Within optB88-vdW, NaO$_{6}$Si$_{2}$V (space group C2/c) (remark: in its own antiferromagnetic order) is found to have a net magnetic moment of 0.0 μB/atom.

Within optB86b-vdW, C$_{2}$Cr$_{3}$ (space group Pnma) is found to have a net magnetic moment of 0.0 μB/atom.

Experimentally, Cr2O8Sr3 (monoclinic, orbitally ordered, C2/c) has a saturation moment per atom of 0.1515 μB (single crystal, in a saturating field, 1.5 K, pulsed high-field magnetisation). Cr$_{2}$O$_{8}$Sr$_{3}$ (space group R-3m) was studied in r2SCAN0, where its net magnetic moment equals 0.2 μB/atom.

Experimentally, Mn2Sb (P4/nmm) has a saturation moment per atom of 0.627 μB (0 K, absolute saturation). tetragonal Mn2Sb (space group P4/nmm) was studied in HSE06+D3 (remark: D3 may have made this false), where its net magnetic moment equals 0.3 μB/atom.